G₀W₀@r²SCAN run on zircon-type YPO4 finished: fast impact-ionisation onset E_onset (electrons, G0W0) = 12.19 eV, calculated G0W0 quasiparticle gap used in the ionisation rate calculation = 9.27 eV, G0W0 onset energy for rapid impact ionization by hot holes = 18.0 eV, G0W0 quasiparticle lifetime of electrons 15 eV above the conduction band minimum = 2.71 fs [experiment: optical gap = 8.55 eV (powder, 7 K, exciton peak in VUV luminescence excitation spectrum)]
DFT-r2SCAN run on CdAlSbS [Pca21], (010) surface finished: ionization energy = 5.09 eV
r²SCAN+rVV10 run on BiSe2 [C2/m] finished: shear modulus of elasticity = 16 GPa, Young's modulus E = 40 GPa
DFT-r2SCAN run on Mn2Ir [Cmcm], (001) slab finished: surface energy σ = 2.21 J m-2